In the lab, bulk Al2Ru (Fddd) shows a band gap of 0.3 eV (polycrystal, 95% dense, Arrhenius fit of resistivity above 500 K).
Q: What does HSE06 give for a (100)-oriented Al2Ru surface (I4/mmm) (6.3 Å thick layer)?
A: The calculated band gap is 0.00 eV.

As measured, bulk ClCs (Pm-3m) has a band gap of 8.3 eV.
Q: What does r²SCAN+rVV10 give for a (110)-oriented rocksalt ClCs surface (Fm-3m) (4.9 Å thick layer)?
A: The calculated band gap is 5.21 eV.

Task: estimate the optB88-vdW result for GeNbSi3W (Amm2).
Answer: calculated band gap 0.00 eV

Q: What does r²SCAN+rVV10 give for CoNiSi2 (P4/mmm)?
A: The calculated band gap is 0.00 eV.

Measurements on O2Si (P3221) find a band gap of 9.0 eV (quartz, approximate).
Q: What does HSE06@PBE give for α-quartz O2Si?
A: The calculated band gap is 7.69 eV.

Task: estimate the HSE06 result for SnGe3S7Se (P3m1).
Answer: calculated band gap 0.72 eV

Q: What does HSE06@PBE give for a (10-10)-oriented ordered Ge0.75Si0.25 surface (P63mc) (H-passivated thin film, t = 13.9 Å)?
A: The calculated band gap is 1.22 eV.

Q: What does HSE06@PBE give for a (110)-oriented CsF6GeRb surface (F-43m) (9.5 Å thick layer)?
A: The calculated band gap is 8.11 eV.

Q: What does LDA give for a 2D slab of 1T-S2Ta (P-3m1) (thickness of 5 layers)?
A: The calculated band gap is 0.00 eV.

In experiments on Sb2SeTe2 (R-3m), the band gap is 0.34 eV (296 K, optical transmission).
Q: What does HSE03 give for tetradymite-type Sb2SeTe2 (R-3m) (remark: doubtful: the step to a band edge, which was taken from another method's bands, may not hold here)?
A: The calculated band gap is 0.00 eV.

Task: estimate the HSE06@PBE result for a sheet of HfZrS2Se2 (C2/m) (1 layer).
Answer: calculated band gap 1.30 eV

In experiments on O3Sc2 (Ia-3), the band gap is 6.0 eV (approximate).
Q: What does HSE06 give for A-type O3Sc2?
A: The calculated band gap is 5.22 eV.

As measured, Al (Fm-3m) has a band gap of 0 eV (a metal, no gap).
Q: What does WC give for hcp Al (P63/mmc)?
A: The calculated band gap is 0.00 eV.

Task: estimate the PBEsol result for spinel CdIn2O4.
Answer: calculated band gap 0.95 eV

Q: What does PBE0@PBE give for a (100)-oriented ordered MgSe0.4Te0.6 surface (C2/m) (4.6 Å thick layer)?
A: The calculated band gap is 2.95 eV.

In the lab, bulk ClNa (cubic, Fm-3m) shows a band gap of 8.8 eV.
Q: What does PBE give for a (001)-oriented ClNa surface (8.4 Å thick layer)?
A: The calculated band gap is 4.98 eV.

Task: estimate the HSE06@PBE result for Na3AsS4 (P-421c).
Answer: calculated band gap 2.51 eV

Q: What does PBEsol give for CeGe2Mn2 (I4/mmm)?
A: The calculated band gap is 0.00 eV.

Task: estimate the PBE result for the (100) surface of Na2BiSbO4 (C2) (11.8 Å film).
Answer: calculated band gap 1.59 eV

Task: estimate the GLLB-SC result for GeS4Se4Sn3 (P3m1).
Answer: calculated band gap 1.08 eV

When bulk HfSiO4 (amorphous) is measured, the band gap is 6.0 eV.
Q: What does PBEsol give for the (010) surface of HfSiO4 (Cmmm) (13.0 Å film)?
A: The calculated band gap is 1.53 eV.

Experimentally, bulk MoRuP (Co2P type, Pnma) has a band gap of 0 eV (a metal, no gap).
Task: estimate the PBE result for the (10-10) surface of MoRuP (P-62m) (5.2 Å film).
Answer: calculated band gap 0.00 eV

Q: What does rSCAN give for the (11-20) surface of Al2AsP (P3m1) (7.8 Å film)?
A: The calculated band gap is 2.05 eV.

As measured, GeSe (Pnma) has a band gap of 1.26 eV (nanostructure, 4 layers, diffuse reflectance).
Task: estimate the LDA result for a sheet of α-GeSe (Pnma) (1 layer).
Answer: calculated band gap 0.81 eV